DFT results

Lu1 N3 Zr2 (No. 12)
functional: DFT-r2SCAN
volume: 12 Å³/atom

Cu2In2TeS3 (C2)
functional: DFT-r2SCAN
volume: 23 Å³/atom

CuTi2S4 (R-3m)
functional: DFT-r2SCAN
volume: 18 Å³/atom
expt.: volume = 17.72 Å³/atom (293 K, diffraction)

As4 Ba3 In2 O16 (No. 14)
functional: DFT-HSE06
volume: 15 Å³/atom

Al1 C2 Nb5 (No. 71)
functional: DFT-r2SCAN
volume: 15 Å³/atom

hcp Re
functional: r²SCAN+rVV10
volume: 15 Å³/atom
expt.: volume = 14.71 Å³/atom (diffraction)

Cu1 In5 Te8 (No. 111)
functional: r²SCAN+rVV10
volume: 34 Å³/atom

Sc23MoSe24S24 (P1)
functional: DFT-r2SCAN
volume: 21 Å³/atom

Hf2 N3 Th1 (No. 164)
functional: DFT-r2SCAN
volume: 13 Å³/atom

Pd3 Se4 (No. 166)
functional: DFT-r2SCAN
volume: 30 Å³/atom

YTa3O9 (P21/m)
functional: DFT-r2SCAN
volume: 12 Å³/atom

Lu4 N5 Ti1 (No. 71)
functional: DFT-r2SCAN
volume: 12 Å³/atom

Cs1 Mg1 Tb1 Te3 (No. 63)
functional: DFT-HSE06
volume: 39 Å³/atom

Ca23MgSn4O32 (Cmmm)
functional: r²SCANh
volume: 14 Å³/atom

Ca3 Nb2 O8 (No. 88)
functional: DFT-HSE06
volume: 13 Å³/atom

Zn2WO4 (C2/c)
functional: r²SCAN+U+rVV10
volume: 13 Å³/atom

Ag3 Hf20 Rh1 Sn12 (No. 162)
functional: DFT-r2SCAN
volume: 21 Å³/atom

Ge3 Mo1 Ti4 (No. 182)
functional: DFT-r2SCAN
volume: 16 Å³/atom

Ba7 N24 Sn1 W8 (No. 1)
functional: DFT-HSE06
volume: 17 Å³/atom

Ag2NiAlF7 (Imma)
functional: r²SCAN+U
volume: 12 Å³/atom

Y15Ag16InSe32 (P1)
functional: DFT-HSE06
volume: 25 Å³/atom

Li1 N2 Ni1 Sr2 (No. 47)
functional: DFT-r2SCAN
volume: 17 Å³/atom

Gd1 Ge1 Mn1 (No. 129)
functional: DFT-r2SCAN
volume: 20 Å³/atom
expt.: Gd1 Ge1 Mn1 (Pnma): volume = 20.21 Å³/atom (diffraction)

ZrBi2 (Pnnm)
functional: r²SCAN+rVV10
volume: 27 Å³/atom